Calculated properties

Q: What does G0W0 from r²SCAN give for RbMgVO4 (Pnma) (start: r²SCAN)?
A: The minimum direct G0W0 band gap (r2SCAN starting point) is 6.79 eV and the minimum direct gap minus fundamental gap from G0W0 on top of r2SCAN is 0.00 eV.

Task: estimate the G0W0 from r²SCAN result for Sc2Te3 (C2/c).
Answer: minimum direct G0W0 band gap (r2SCAN starting point) 1.26 eV and minimum direct gap minus fundamental gap from G0W0 on top of r2SCAN 0.27 eV

Q: What does G0W0 from r²SCAN give for O<sub>3</sub>SeZn (Pnma) (start: r²SCAN)?
A: The minimum direct G0W0 band gap (r2SCAN starting point) is 6.13 eV and the minimum direct gap minus fundamental gap from G0W0 on top of r2SCAN is 0.24 eV.

Task: estimate the G0W0 from r²SCAN result for In<sub>2</sub>Se<sub>3</sub> (R3m) (start: r²SCAN).
Answer: minimum direct G0W0 band gap (r2SCAN starting point) 1.66 eV and minimum direct gap minus fundamental gap from G0W0 on top of r2SCAN 0.16 eV
When it is measured, the band gap is 1.25 eV (alpha (3R), rhombohedral layered, 300 K, scanning tunnelling spectroscopy).